crystal  space group  case  theory  remark  result  measured
Ir2NiCoAl4  Cmmm  -  PBEsol  -  formation energy from the elements -0.8 eV per atom  -
MgInZr8Cu2  I4/mmm  -  r2SCAN  -  lowest ω_opt(Γ) (< 0 if imaginary) 74.45 1/cm  -
NaPbIrH6  P3m1  -  RPA@r2SCAN  -  formation energy from the elements -0.1 eV per atom  -
LuGaNb2O8  Cm  -  HSE06  -  calculated energy gap 4.9 eV  -
tetradymite-type Bi2Se2Te  -  +3.6% shear strain between [1-100] and [11-20]  rVV10  -  lowest ω_opt(Γ) (< 0 if imaginary) 39.17 1/cm  -
LaCoCu2  R3m  -  WC  -  calculated energy gap 0.0 eV  -
Fe5Ni  P4/mmm  -1.5% uniaxial strain along [001]  LDA+SOC  not the ground state  magnetic moment 2.1 Bohr magnetons per atom  -
Li2CdI4  P-42m  +2.4% biaxial strain in the (001) plane, other dimensions held  B1WC  -  calculated min. direct gap 3.623 eV  -
MgSnAs2  Pna21  on the lattice of MgGeAs2  r2SCAN  without LO-TO splitting  ω_max(Γ) 345 1/cm  -
Hf3MnO  Pm-3m  -  HSE06  -  formation energy from the elements -0.9 eV per atom  -
In2GaP3  Cmc21  -  LDA  doubtful: it includes the strain energy of another functional's geometry  formation energy from the elements -0.3 eV per atom  -
MgIn2Se4 (magnesium indium selenide)  Fd-3m  -  r2SCAN+D3(BJ)-ATM  -  formation energy from the elements -0.9 eV per atom  -
Hg2Mg3S4Se  R3m  -  HSE06  doubtful: it includes the strain energy of another functional's geometry  formation energy from the elements -1.0 eV per atom  -
ZrSnSe2Te2  P2/m  -  rVV10  -  formation energy from the elements -0.6 eV per atom  -
CaTaN2  R-3m  -  PBEsol  -  lowest ω_opt(Γ) (< 0 if imaginary) 166.0 1/cm  -
PtIn2  Fm-3m  -2.4% biaxial strain in the (111) plane  HSE06  -  mean atomic volume 21 Å³ per atom  unstrained PtIn2 (Fm-3m): volume = 21.48 Å³/atom (diffraction)
VHf2WC4  Pmmm  -  LDA  doubtful: it includes the strain energy of another functional's geometry  formation energy from the elements -0.5 eV per atom  -
Rb2LiYF6  Fm-3m  -  r2SCAN  -  calculated min. direct gap 8.099 eV  -
Cs2RbIr3S6  Cm  -  r2SCAN  -  highest Γ-point phonon frequency of the simulation cell 363.0 1/cm; energy relative to the composition-weighted average of CsIrS2 and RbIrS2 in their R3m forms 3.522 meV/atom  -
Ca3Se2Te  P-3m1  at 1 GPa  HSE06  -  calculated energy gap 2.3 eV  -
Mg3SnSe4  Cmmm  -  M05-2X  -  calculated energy gap 3.2 eV  -
Ti2HfZn3  P4/mmm  -  r2SCAN  -  mean atomic volume 16 Å³ per atom  -
ordered Na0.5Li0.5AgSrS2  Cm  -  optB88-vdW  -  me* 0.22 m_e  -
TaNb2TiN4  P3m1  -  r2SCAN  -  formation energy from the elements -1.4 eV per atom  -